First-principles data

Mo2Al3 (space group I4/mmm) by HSE => density of states within about 0.2 eV of the Fermi energy 0.306 states/eV per atom
InGa2BSb4 (space group P-4m2) by r²SCAN => heat of formation 0.05 eV atom⁻¹
UCu2Si2 (space group I4/mmm) by GGA-PBEsol => net spin moment 0.46 Bohr magnetons per atom [experimental value: saturation moment per atom = 0.31 μB (single crystal, 4.2 K, magnetisation)]
CdSnSTe (space group I-4m2) by HSE03 => density of states within about 0.2 eV of the Fermi energy 0.149 states/eV per atom
Hf4TiS5Se5 (space group P3m1) by rVV10 (remark: doubtful: the gap is so narrow that the bands may be crossed or inverted) => theoretical band gap 0.04 eV
Ni3InSn3 (space group Cm), in the unit cell of Ni3PdSn3 by DFT-LDA => theoretical band gap 0.00 eV
Cu2BiScSe4 (space group I-42m) by MS2 => mean atomic volume 25.7 A^3/atom
Co2NiCu2Al5 (space group Cm) by MS-B86bl => density of states within about 0.2 eV of the Fermi energy 0.516 states/eV per atom
Hf5Mn4Cu (space group P4/mmm) by HISS (remark: doubtful: it relaxed to a cell whose proportions differ from the given one's by over 8%) => mean atomic volume 17.9 A^3/atom
TaW2C (space group Cmmm) by r²SCAN => mean atomic volume 14.2 A^3/atom
Zr2Ta2NbNi (space group C2/m) by r²SCAN => Ni-site bond length averaged over the 6 nearest neighbours 2.690 Å
Sr2TaNO3 (space group Immm), at 4 GPa by GGA-PBEsol => mean atomic volume 14.2 A^3/atom
CaAl2Sb2 (space group R-3m) by r²SCAN => ρ 3.924 g/cm³, nearest-neighbor distance averaged over all atoms 2.755 Å, cell length a 4.315 Å, c-axis lattice parameter 26.58 Å, Sb-site bond length averaged over the 3 nearest neighbours 2.722 Å
Nb4Mo8IrRh3 (space group Cm), biaxial ε∥ = +3%, (001) plane by r²SCAN => mean atomic volume 16.5 A^3/atom
NbNi4 (space group I4/m) by HISS+SOC => theoretical band gap 0.00 eV
Ni2In-type MnFeGe (space group P63/mmc), uniaxial strain ∥ [1-100]: +3% by r²SCAN => cell length a 4.250 Å, c-axis lattice parameter 5.206 Å, ρ 7.720 g/cm³, nearest-neighbor distance averaged over all atoms 2.443 Å, longest Mn–X distance (X = first-shell neighbor) 2.967 Å, strain averaged over the two transverse directions -2.174 % [experimental value: unstrained MnFeGe (Ni2In type, P63/mmc): a = 4.104, c = 5.224 Å]
FeBi2O6 (space group Pnnm), P = 20 GPa by HSE => net spin moment 0.08 Bohr magnetons per atom
Cu5NiSn2 (space group R3m) by OFR2 (remark: doubtful: it includes the strain energy of another functional's geometry) => heat of formation 0.03 eV atom⁻¹
2H-tungsten disulfide, +2.4% shear deformation between [11-20] and [1-100] by r²SCAN+D3(BJ) => hole effective mass (harmonic mean over directions) 0.642 m0, ΔE vs. the undeformed cell 3.204 meV per atom, shear stress τ 2.378 GPa [experimental value: WS2 (single-layer 2H, P63/mmc): hole mass = 0.45 m_e (monolayer, doped, 85 K, ARPES)]
Sc4In3N7 (space group I4/mmm), ordered I4/mmm structure with 19% unlike-atom pairs by HSE => theoretical band gap 1.18 eV
Nb4MoSi3C8 (space group P3m1), biaxial ε∥ = -0.8%, (0001) plane by HSE => density of states within about 0.4 eV of the Fermi energy 0.334 states/eV per atom
MoCoB2 (space group Pnma) by SevenNet-l3i5 (machine-learned potential) => heat of formation -0.44 eV atom⁻¹
Ta2W4C3N3 (space group P3m1) by HSE (remark: without LO-TO splitting) => highest-frequency Γ mode without LO–TO splitting 771 cm-1
Li2ThBi2 (space group P-3m1) by r²SCAN => CBM effective mass 0.46 m0
CaPtN (space group P42/mmc) by SevenNet-l3i5 (machine-learned potential) => frequency of the lowest Γ-point optical mode (negative values denote imaginary frequencies) 59.24 cm-1
SrGa4Ge3 (space group P4/mmm) by rev-vdW-DF2 (remark: doubtful: it includes the strain energy of another functional's geometry) => heat of formation -0.11 eV atom⁻¹
Y3Ru2Al (space group P4/mmm) by GGA-PBEsol => heat of formation -0.34 eV atom⁻¹
C12H16CdN2O8 (space group C2/m) by rVV10 => CBM effective mass 2.08 m0
Cu2InGaO4 (space group R-3m) by optB88-vdW (remark: doubtful: it includes the strain energy of another functional's geometry) => heat of formation -1.31 eV atom⁻¹
Zn2LaAuTe4 (space group P2/m), at 2 GPa by r²SCAN (remark: doubtful: the cell's symmetry or starting geometry may have kept it from a lower structure) => mean atomic volume 26.7 A^3/atom
Mn2Mo2Cr3Ru (space group Pmmm), at 9 GPa by GGA-PBEsol => theoretical band gap 0.00 eV
tungsten ditelluride (space group P-6m2), biaxial ε∥ = -0.5%, (0001) plane by HSE => theoretical direct band gap 1.447 eV